First-principles data

compound & symmetry & system & lab value & method & remark & formation energy [eV per atom] \\
\hline
ZrTiO4 (zirconium titanium oxide) & C2/m, No. 12 & - & ZrTiO4 (alloy, Pbcn): formation enthalpy -2024 kJ/mol (298 K, oxide-melt solution calorimetry) & DFT-LDA & doubtful: it includes the strain energy of another functional's geometry & -3.54 \\
Sc4InAl2N7 (scandium indium aluminum nitride) & R3m, No. 160 & - & - & GGA-PBE & - & -1.31 \\
AgInI4 (silver indium iodide) & P2/m, No. 10 & nanosheet, 1 layer & - & PBE+D3(BJ) & - & -0.59 \\
IrPtGeSi & Pmc21, No. 26 & - & - & GGA-PBEsol & - & -0.60 \\
AuNiSb2 (gold nickel antimonide) & P-3m1, No. 164 & - & - & optB88-vdW & doubtful: it includes the strain energy of another functional's geometry & 0.01 \\
Li2AuGa & F-43m & - & - & DFT-LDA & doubtful: it includes the strain energy of another functional's geometry & -0.56 \\
Cd4SO3 & Pm-3m, No. 221 & - & - & DFT-LDA & - & -1.12 \\
matlockite (PbFCl) & - & - & formation enthalpy -534 kJ/mol (tetragonal) & PET-MAD-S 1.6 (machine-learned potential) & - & -2.06 \\
MgZnTe2 (magnesium zinc telluride) & P3m1, No. 156 & - & - & GGA-PBE & - & -0.65 \\
GaAl3As4 & Cc & - & - & MACE-MPA-0+D3(BJ) (machine-learned potential) & - & -0.40 \\
TaMoS4 (tantalum molybdenum sulfide) & P-6m2, No. 187 & - & - & PBE+D3(BJ) & - & -1.09 \\
AlIn3P2As2 & Fmm2, No. 42 & - & - & PET-OMAD-S+D3(BJ) (machine-learned potential) & - & -0.21 \\
YIn3Ga3AlN8 & Pm, No. 6 & - & - & PET-MAD-S 1.6+D3(BJ) (machine-learned potential) & - & -0.67 \\
Al2TeSe & - & sheet & - & MACE-MPA-0+D3(BJ) (machine-learned potential) & - & -0.42 \\
Cd2AsCl & P3m1, No. 156 & - & - & DFT-LDA & doubtful: it includes the strain energy of another functional's geometry & -0.30 \\
Ti2Pt2GeSi & R3m, No. 160 & - & - & GGA-PBEsol & - & -0.93 \\
SnGeBi4Te8 & Cm, No. 8 & - & - & PET-OMAD-S+D3(BJ) (machine-learned potential) & - & -0.21 \\
Co-Ni-Ag-Cu compound CoNi3Ag4Cu8 & P3m1, No. 156 & - & - & DFT-LDA & doubtful: it includes the strain energy of another functional's geometry & 0.24 \\
MoP (molybdenum phosphide) & P63/mmc, No. 194 & - & - & MACE-MPA-0 (machine-learned potential) & - & -0.63 \\
ScSbSeTe2 & R3m, No. 160 & - & - & DFT-LDA & doubtful: it includes the strain energy of another functional's geometry & -0.77 \\
Ti-Nb-Ru-Al compound TiNbRu4Al2 & R-3m, No. 166 & - & - & GGA-PBE & doubtful: it includes the strain energy of another functional's geometry & -0.70 \\
Cs3AuGe4 (cesium gold germanide) & Pmmn, No. 59 & - & - & PW91 & doubtful: it includes the strain energy of another functional's geometry & -0.29 \\
AuGaO3 (gold gallium oxide) & Cc, No. 9 & - & - & GGA-PBEsol & - & -0.88 \\
TiSnO4 (titanium tin oxide) & Pmn21, No. 31 & - & - & MACE-MPA-0 (machine-learned potential) & - & -2.48 \\
Ti-Mo-Co compound Ti3Mo3Co7 & R3m, No. 160 & - & - & GGA-PBEsol & - & -0.22 \\
WMo3N4 (tungsten molybdenum nitride) & P-3m1, No. 164 & - & - & GGA-PBE & doubtful: it includes the strain energy of another functional's geometry & -0.33 \\
Hf3TaNb2N6 (hafnium tantalum niobium nitride) & P3m1, No. 156 & - & - & r²SCAN & - & -1.54 \\
LiH & Fm-3m & - & formation enthalpy -90.54 kJ/mol (powder, 298.15 K, National Bureau of Standards evaluation of thermochemical measurements) & GGA-PBEsol & - & -0.45 \\
tetragonal perovskite SrRuO3 & I4/mcm, No. 140 & - & - & GGA-PBE & - & -1.81 \\
Al2InGa3P6 (aluminum indium gallium phosphide) & Cm, No. 8 & - & - & GGA-PBE & doubtful: it includes the strain energy of another functional's geometry & -0.44 \\
vacancy-ordered double perovskite Rb2WCl6 & Fm-3m, No. 225 & - & formation enthalpy -1429 kJ/mol (single crystal, 298 K) & DFT-LDA & - & -1.58 \\
1T-TaS2 & - & - & TaS2 (hexagonal): formation enthalpy -354 kJ/mol, or -1.223 eV/atom (298 K) & MACE-MPA-0 (machine-learned potential) & doubtful: it includes the strain energy of another functional's geometry & -1.03 \\